compound  space group  case  theory  remark  result  measured
Mg2Pd3Sn2  R3m  Li substituting for Pd (site 2 of 3), 1 in 12  SCAN  doubtful: it includes the strain energy of another functional's geometry  substitution energy 0.96 eV  -
CdHgSSe  Pmn2_1  (100) slab, 10.6 Å slab  PBEsol  -  ionization potential 5.67 eV  -
Pd12Ag3Ga  P4/mmm  Pt substitutional on Ag (site 1 of 2), substituted fraction x = 1/6  PBEsol  doubtful  substitution energy -0.07 eV  -
Sr2GeO4  P21/c  Pd substituting for Ge, 1 in 4  PBEsol  -  computed largest gap near EF 1.190 eV; computed highest occupied to lowest unoccupied eigenvalue gap 0.457 eV  -
PbBiO2F  P2_1/m  neutral O vacancy (next to 1 Bi and 3 Pb), 30-site supercell  LDA  -  computed largest gap near EF 1.110 eV; computed highest occupied to lowest unoccupied eigenvalue gap 0.517 eV  -
Sn3S4Se2  P3m1  Sb substitutional on Se (site 1 of 2), substituted fraction x = 1/14  SCAN0  doubtful  computed largest gap near EF 1.305 eV; computed highest occupied to lowest unoccupied eigenvalue gap 1.305 eV  -
Sc4GeC2Bi  P-6m2  neutral Ge vacancy, 32-site supercell, all Δμ = 0 relative to the elemental phases  PET-OMAD-S (machine-learned potential)  -  ΔEf 1.62 eV  -
YTaN2O  Pnma  -  PBEsol  -  me* 0.30 m_0  -
AgNCO  R-3  -  HSE06  -  cell length a 16.11 Å; c 5.762 Å  a = 15.39, c = 5.713 Å (diffraction)
SrAgIn2Sn  I4mm  neutral Sn-on-In antisite, 25-atom cell, from the pure elements  r2SCAN  -  ΔEf 0.39 eV  -
Zr4ZnO2  P2_1/m  neutral Zn self-interstitial, 28-site supercell  PBEsol  -  average DOS within approximately ±0.4 eV of the Fermi level 0.522 states/eV per atom  -
Ge8SeS3Te4  -  two-dimensional (2D) nanosheet  HSE12  doubtful: it includes the strain energy of another functional's geometry  enthalpy of mixing from the two-dimensional end members Ge2SeTe and Ge2STe of the same structure type -0.177 meV per atom  -
MgPb3S3Se  Cm  (010) slab, 10.2 Å slab  TASK  -  conduction band minimum below the vacuum level 3.01 eV  -
Hf2VSe6  R-3  -  r2SCAN+D3(BJ)  -  V/N 23.3 Å³ per atom  -
SrRuAgP  P4/nmm  (100) slab, 4.0 Å slab  mBEEF  -  average DOS within approximately ±0.2 eV of the Fermi level 0.495 states/eV per atom  -
ScGaAl2N4  Pm  -  TM  -  harmonic average of the effective mass of holes over crystal directions 3.162 m_0  -
Pd2AgGa  P4/mmm  (110) slab, 6.2 Å slab  PET-OMat-S (machine-learned potential)  -  surface energy per unit area 0.99 J/m^2  -
Sn2Ge3Si7  Pm  neutral Ge vacancy (site 3 of 3), 24-atom cell, from the pure elements  SCAN  doubtful: it includes the strain energy of another functional's geometry  ΔEf 2.59 eV  -
Zn3Ga5  R-3m  -  MACE-MPA-0 (machine-learned potential)  -  Voigt–Reuss–Hill shear modulus 8.01 GPa; VRH Young's modulus 22.84 GPa; second-order elastic constant C11 55.28 GPa; second-order elastic constant C12 45.01 GPa; second-order elastic constant C13 50.61 GPa; second-order elastic constant C33 69.38 GPa  -
MgCo2B2  I4/mmm  (100) slab, 6.9 Å slab  r2SCAN  -  average DOS within approximately ±0.2 eV of the Fermi level 0.308 states/eV per atom  -
HfZrS3Te  P-3m1  neutral S vacancy (site 2 of 3), 36-site supercell, all Δμ = 0 relative to the elemental phases  MS0  doubtful: it includes the strain energy of another functional's geometry  ΔEf 3.85 eV  -
Pb4CdS5  Immm  (100) slab, 8.2 Å slab  HISS  doubtful: the cells may differ in a second way, such as a distortion that only some of them made, so their differences needn't come from the stated change  computed lowest direct bandgap 2.352 eV  -
Mg2Nb2O7  C2/m  -  PBEsol  -  computed lowest direct bandgap 3.532 eV  -
Rb4IrO4  C2/m  neutral O self-interstitial, 36-site supercell, all Δμ = 0 relative to the elemental phases  r2SCAN  -  ΔEf -0.45 eV  -
Ta4NiP  P4/mcc  (101) slab, 5.7 Å slab  r2SCAN  -  average DOS within approximately ±0.2 eV of the Fermi level 0.951 states/eV per atom  -
PtPdNi2Si4  Pm  -  PBEsol  -  V/N 13.3 Å³ per atom  -
Ti5NbCN5  P3m1  -  revTPSS  doubtful: the k-mesh, or the interpolation on it, may be too coarse  average DOS within approximately ±0.4 eV of the Fermi level 0.376 states/eV per atom  -
MnPd4Al5  P4/mmm  (110) surface, 6.4 Å film  PBEsol+DMFT  -  computed band gap Eg 0.00 eV  -
Cs2NiH4  I4/mmm  (100) surface, 9.1 Å film  r2SCAN  -  ionization potential 2.95 eV  -
Mg2LaZn4  I4/mmm  (100) slab, 6.9 Å slab  optB88-vdW  -  vacuum work function 3.34 eV  -
IrPd3  I4/mmm  neutral antisite Pd on the Ir sublattice, supercell of 32 atoms, under iridium-rich conditions  PBEsol  -  ΔEf -0.84 eV  -
Li2BaAsP  Fmm2  -  r2SCANh  -  V/N 20.9 Å³ per atom  -